Simulation summary

Mo3Mn (space group #123)
functional: r2SCAN
total magnetic moment per atom: 0.4 μB/atom

Co2B (space group Cmcm)
functional: r2SCAN
atomic volume: 9 A^3/atom
experiment: Co2B (I4/mcm): volume = 8.85 Å³/atom (diffraction)

BiPuO4 (space group #166)
functional: HSE06
largest site-resolved magnetic moment: 2.92 μB
magnetisation μ_0M: 0.44 T
FM stabilisation energy against the most favourable competing order: 3 meV per magnetic atom

AgNbO2(O2) (space group Pba2)
functional: r2SCAN
ΔE_f: -1.6 eV/atom

TlInSe2 (thallium indium selenide) (space group #140), start: r²SCAN
functional: G₀W₀@r²SCAN
G0W0-corrected r2SCAN minimum direct band gap: 1.39 eV
energy of the minimum direct gap above E_g in r²SCAN-based G₀W₀: 0.00 eV
experiment: smallest direct gap = 1.36 eV (TlSe type, single crystal, forbidden direct transition, extrapolated to zero pressure, optical absorption)

orthorhombic nickel monogermanide, (011)-oriented surface, treated as non-magnetic
functional: r2SCAN
vacuum work function: 4.7 eV

La3BiO6 (space group Cmc21)
functional: r2SCAN
density ρ: 6.97 g/cm^3
decomposition energy ΔE_d (compound minus competing phases): 39 meV/atom
cohesive energy: 6.17 eV/atom

Zn4Ge5As6Te (space group #216)
functional: r2SCAN
atomic volume: 23 A^3/atom